Calculated properties

Compound & Space group & System & measured & Theory & Remark & Result \\
\hline
Au3KSn3(011) surface & Pmmn, no. 59 & - & - & r2SCAN meta-GGA & - & γ_surf 0.49 J/m^2 \\
Ru5Rh7 & Cmmm & (041) surface & - & RPBE & - & WF 4.62 eV \\
AsBSi2 & I-42d, no. 122 & - & - & evGW0 & - & calculated Eg 0.80 eV \\
C2NbTi2 & C2/c, no. 15 & nitrogen dissolved at low concentration & - & r2SCAN meta-GGA & - & solution energy of N on the C site -3.59 eV; ΔH_sol(N on C site) at saturation 0.36 eV; relaxation volume of N on the C site -1.6 Å3 \\
Al4Ta2Zr & I4/mmm, no. 139 & - & - & r2SCAN meta-GGA & - & cell volume per atom 17.4 Å^3/atom \\
yavapaiite-type GeO8P2Sr & C2/m, no. 12 & - & - & HSE06 hybrid DFT & - & calculated lowest direct bandgap 6.64 eV; calculated electronic band gap Eg with SOC included 6.52 eV \\
ordered Cd0.5Zn0.5Te & I-42d, no. 122 & - & - & HSE06 with spin-orbit coupling where it matters, at 300 K & - & valence-band DOS effective mass md* from HSE06 0.70 mₑ \\
SiS (silicon monosulfide) & Cmc21, no. 36 & (010)-oriented surface & - & HSE06, as a correction to r2SCAN+rVV10 & - & ionisation energy calculated with HSE06 5.34 eV; electron affinity χ calculated with HSE06 4.56 eV \\
xenotime-type lutetium arsenate & - & - & volume 12.53 Å³/atom (diffraction) & r2SCAN meta-GGA & - & cell volume per atom 12.6 Å^3/atom \\
O11Sb2Zr4 & C2/c, no. 15 & - & - & r2SCAN meta-GGA & - & shear modulus μ 43 GPa; Young's modulus of elasticity 113 GPa \\
wurtzite-stannite Cu2CdGeS4 & Pmn21 & - & volume 19.85 Å³/atom (diffraction) & r2SCAN meta-GGA & - & cell volume per atom 19.8 Å^3/atom \\
GaLuO3(11-20) surface & P63cm, no. 185 & - & - & r2SCAN meta-GGA & - & ionisation energy 6.21 eV \\
Zr6ON & R-3 & - & - & r2SCAN meta-GGA & - & net magnetization 0.00 μ_B/atom \\
InMgSc(11-20) surface & P63/mmc, no. 194 & - & - & r2SCAN meta-GGA & - & WF 4.05 eV \\
β-O4TeV & - & - & - & r2SCAN+U & - & bulk modulus 37 GPa \\
FeMn2Si(110) surface & F-43m, no. 216 & - & - & PET-MAD, on structures that it relaxed and DFT didn't & on (110), next to Fe and Mn & energy barrier for N2(ads) dissociation from a machine learning force field (MLFF), with structures optimised by the same model 0.69 eV; energy of the N2 dissociation transition state, optimised and evaluated with a machine-learned interatomic potential -0.76 eV \\
Nb2TaW2 & Cmcm, no. 63 & barium dissolved at low concentration & - & r2SCAN meta-GGA & - & enthalpy of solution of Ba 5.15 eV; solution energy of Ba referenced to its chemical potential at saturation 5.15 eV; Ba-induced volume change per dopant atom 11.0 Å3 \\
Cu3KO4(001) surface & Cmmm, no. 65 & slab: large & - & r2SCAN meta-GGA & - & hydrogen adsorption energy calculated with the r²SCAN functional -0.84 eV \\
RhCu2 & P-3m1 & - & - & r2SCAN+rVV10 & the magnetic order is undecided & net magnetization 0.00 μ_B/atom \\
LiNbO3-type PbZnO3 & R3c & (01-12) surface & - & r2SCAN+rVV10 & may be polar & γ_surf 1.47 J/m^2 \\
Al2O4Sn & Ama2, no. 40 & Cl_i & - & the study of a defect (r2SCAN, against HSE06's band edges, with one trapped carrier's self-interaction removed) & - & defect formation energy at mid-gap under the most favorable growth conditions 1.79 eV; energy to form the interstitial from its elemental reservoir at a mid-gap Fermi level 0.07 eV \\
F2Sr2Te & P-3m1, no. 164 & - & - & HSE06 hybrid DFT & - & calculated Eg 2.60 eV \\
Cl6GdNa2Tl & P21, no. 4 & - & - & r2SCAN+U ΔSCF, scaled to measurement & - & estimated lowest 4f→5d absorption energy of Ce³⁺ 3.63 eV \\
Hg3Mg8OsS12(01-1) surface & P1, no. 1 & - & - & r2SCAN meta-GGA & may be polar & γ_surf 0.52 J/m^2 \\